## SnGe3Si (Imm2)
GGA-PBEsol results
bulk modulus: 64 GPa

## HgZnS2 (Pna2_1, no. 33), biaxially strained by +1% in the (001) plane
r²SCAN results
lowest optical phonon at the zone centre (negative if imaginary): 29.57 cm⁻¹

## SrCdIn2Ge (I4mm, no. 107)
r2SCAN+SOC results
density of states within about 0.2 eV of the Fermi level: 0.291 states/eV per atom

## GaAl3N3P (Cm, no. 8)
HSE results
lowest optical phonon at the zone centre (negative if imaginary): 146.5 cm⁻¹

## Br (P21/c)
optB88-vdW results
theoretical band gap: 1.0 eV

## HfTi3Al2 (P-3m1, no. 164)
r²SCAN results
volume: 17 Å³ per atom

## BaCaIn2Al2Te8 (P422, no. 89), biaxially strained by -3% in the (001) plane
r²SCAN results
lowest optical phonon at the zone centre (negative if imaginary): 42.39 cm⁻¹

## TiNi2 (Fd-3m, no. 227), uniaxial strain ε = -1.6% along [001]
r²SCAN results
remark: without LO-TO splitting
highest zone-center phonon frequency: 417 cm⁻¹

## CdZn7Se2Te6 (Pmm2, no. 25), (010) plane strained biaxially by +1.6%, remaining dimensions unchanged
HSEsol results
theoretical band gap: 1.6 eV

## In3AlAs4 (Amm2, no. 38)
GGA-PBEsol results
remark: without LO-TO splitting
highest zone-center phonon frequency: 327 cm⁻¹

## AlRu2B2 (P4/mbm, no. 127)
GGA-PBEsol results
volume: 10 Å³ per atom

## Cu2AuZn3 (P4/mmm)
rSCAN results
formation energy: -0.1 eV per atom

## M'-lutetium orthotantalate, biaxially strained by -2.4% in the (100) plane
r²SCAN results
longest distance from Ta to its first shell of neighbours: 2.208 Å
strain normal to the (100) plane: 1.458 %

## Na2AgScCl6 (R-3, no. 148)
MACE-MPA-0 (machine-learned potential) results
formation energy: -1.8 eV per atom

## Ca2GaSbO6 (C2/m, no. 12)
GGA-PBEsol results
lowest optical phonon at the zone centre (negative if imaginary): 81.44 cm⁻¹
mean electronic relative permittivity: 4.358
long-wavelength refractive index (mean over directions): 2.087

## Rb2SeCl4Br2 (I4/mmm)
GGA-PBEsol results
formation energy: -1.2 eV per atom

## MgHgSn2As3P (P1, no. 1), (001) plane strained biaxially by +2.25%, remaining dimensions unchanged
PBEsol0+SOC results
theoretical band gap: 1.0 eV

## AgAu3Br3I (Cm, no. 8)
mBEEF results
remark: doubtful
hole mass (harmonic mean over directions): 2.436 m_e

## BSi2As (I-42d, no. 122)
GGA-PBEsol results
lowest optical phonon at the zone centre (negative if imaginary): 143.1 cm⁻¹

## HfNbSi2C4 (P3m1), -2.25% biaxial strain in the (0001) plane
MS2 results
density of states within about 0.2 eV of the Fermi level: 0.385 states/eV per atom

## Al4AsSb3 (Amm2, no. 38)
PET-MAD-S 1.6 (machine-learned potential) results
shear modulus (Hill average): 29.12 GPa
Young's modulus (Hill average): 74.06 GPa
Poisson's ratio (Hill average): 0.272
Vickers hardness (empirical estimate): 4.397 GPa
longitudinal speed of sound in a polycrystal: 4.767 km/s
transverse speed of sound in a polycrystal: 2.669 km/s

## 3C-carborundum (F-43m, no. 216), (111) plane strained biaxially by +1%, remaining dimensions unchanged
MACE-MPA-0 (machine-learned potential) results
remark: without LO-TO splitting
highest zone-center phonon frequency: 735 cm⁻¹
experimental value: unstrained SiC (3C (zinc blende), F-43m): highest zone-centre phonon 797.5 cm⁻¹ (292 K, FTIR reflectance)

## Sn2Cd2SeTe3 (R3m, no. 160), same cell size and shape as Sn2Ge2SeTe3
HSE results
theoretical band gap: 0.0 eV

## PdIr7Si4 (I-42m)
HSE12 results
density of states within about 0.4 eV of the Fermi level: 0.373 states/eV per atom

## Ca4AsSbO (I4mm, no. 107)
PET-OMat-S+D3(BJ) (machine-learned potential) results
bulk modulus: 54 GPa

## CdHg5S4Te2 (P3m1, no. 156), uniaxial strain ε = +2% along [11-20]
HISS results
energy relative to the unstrained cell: 1.455 meV/atom
uniaxial stress, positive in tension: 0.978 GPa

## LaYMo2N6 (Amm2)
GGA-PBEsol results
formation energy: -1.0 eV per atom

## Al4Ga (I4/m, no. 87), same cell size and shape as Al4Si
r²SCAN results
density of states within about 0.2 eV of the Fermi level: 0.338 states/eV per atom

## SrGeCl6 (Fm-3m, no. 225)
BEEF-vdW results
shear modulus (Hill average): 8.23 GPa
Young's modulus (Hill average): 21.98 GPa
elastic constant C11: 55.55 GPa
elastic constant C12: 5.69 GPa
elastic constant C44: 3.03 GPa

## Rh3PtGa2 (P2/m, no. 10), biaxially strained by +3% in the (001) plane
GGA-PBEsol results
volume: 14 Å³ per atom

## SrAu2Al2 (I4/mmm, no. 139)
r²SCAN results
formation energy: -0.7 eV per atom

## Cu2YGaSe4 (I-42m, no. 121)
N12 results
remark: doubtful
hole mass (harmonic mean over directions): 0.711 m_e